Simulation summary

Task: estimate the B3LYP result for cubic ZrC.
Answer: volume 13.3 Å³ per atom
In experiments on it, the volume is 12.98 Å³/atom (298 K, diffraction).

Q: What does PBE0 give for full-Heusler Co2TiSi?
A: The volume is 11.8 Å³ per atom.